C14H18F4I2N2S2 (P-1): theory against experiment

Volume
- lab: 11.21 Å³/atom (180 K, diffraction)
- calculated, r2SCAN+rVV10: 10.64 Å³/atom